First-principles data

crystal; symmetry; experiment; theory; remark; formation energy [eV atom⁻¹]
Ba3Ti2O6; I4/mmm; -; MACE-MPA-0 (machine-learned potential); -; -2.94
BaSrCd4N4; C2/m, no. 12; -; r²SCAN; -; -0.08
BaZnOTe; P63mc; -; MS0; -; -1.76
Mg4SnZnO6; C2/m, no. 12; -; r²SCAN-L; doubtful: it includes the strain energy of another functional's geometry; -2.20
TaNiCu; P-6m2, no. 187; -; r²SCAN; -; -0.09
Sr2SF2; I4/mmm, no. 139; -; PBEsol; -; -3.17
Na2CuPS4; I-4, no. 82; -; optB88-vdW; doubtful: it includes the strain energy of another functional's geometry; -0.81
CaLu2O4; Cmcm, no. 63; -; OFR2; doubtful: it includes the strain energy of another functional's geometry; -3.45
MoCo3; I4/mmm, no. 139; MoCo3 (P63/mmc): formation enthalpy -21.2 kJ/mol, or -0.05493 eV/atom (298 K, solid-electrolyte emf data); LDA; doubtful: it includes the strain energy of another functional's geometry; -0.07
ScIn2GaN4; C2/m; -; RPA@r²SCAN; -; -0.45
K3Ag3As2; R-3m, no. 166; -; MACE-MPA-0 (machine-learned potential); -; -0.37
PdCu2In; P4/mmm; -; vdW-DF3-opt1; -; -0.19